crystal	symmetry	measured	functional	calculated band gap [eV]
BrNbO₂	#40	-	HSE06	2.7
KBH4	P63mc	-	HSE06	7.4
SSi₃Zr₅	#193	-	PBEsol	0.0
Ba₂PtTe	#166	-	HSE06	1.6
BaCl₃Li	#167	-	HSE06	6.3
Ga₂LiO₆Sb	#31	-	DD-r2SCANH with spin-orbit coupling	5.7
FHMg	#65	-	HSE06	5.5
ZrVO3(PO4)	R-3	-	r2SCAN	3.4
Sr3GeO	Pnma	-	HSE06	0.7
F₄OPbTi	#5	-	HSE06	5.2
LiNbS2	R3m	-	HSE06	1.2
KS₂Sb	#15	band gap 1.67 eV (polycrystal, 300 K, database entry flagged as not calculated)	HSE06	2.2
K₂S₄W	#62	-	HSE06	2.6
Na2SnGeF6	R3m	-	HSE06	5.5
CsFO₅Ta₂	#119	-	r2SCAN+rVV10	4.1
MgGa2N2	P63/mmc	-	DD-r2SCANH with spin-orbit coupling	2.9